Simulation summary

crystal	symmetry	system	method	volume [Å3/atom]	lab value
TaNbSi2	R-3m, #166	at 10 GPa	PBEsol	15.7	-
Mg3CdF8	C2/m, #12	-	PBE	12.4	-
face-centered cubic W	-	-	LDA	15.7	W (Im-3m): volume = 15.85 Å³/atom (298 K, diffraction)
Ge2SnSe2Te	I4/mmm, #139	-	LDA	24.5	-
WCu5	P6322, #182	at 6 GPa	PBE	12.4	-
SrLaAlO4	I4mm, #107	-	PBE	13.0	-
Zr2TiC	P63/mmc, #194	ε_biax = +0.8% in the (0001) plane	PBEsol	17.1	-
GaB2N2P	Cm, #8	-	rev-vdW-DF2	12.9	-
ScInYGaN4	P2/m, #10	-	PBEsol	12.1	-
Na2TaNbO6	R3, #146	-	SevenNet-0 (machine-learned potential)	12.4	-
RhCu3	Cmme, #67	at 4 GPa	BLYP	13.1	-
Nd2CuO4	I4/mmm	+1.5% biaxial strain in the (001) plane	PBEsol	13.0	unstrained Nd2CuO4 (I4/mmm): volume = 13.45 Å³/atom (20 K, diffraction)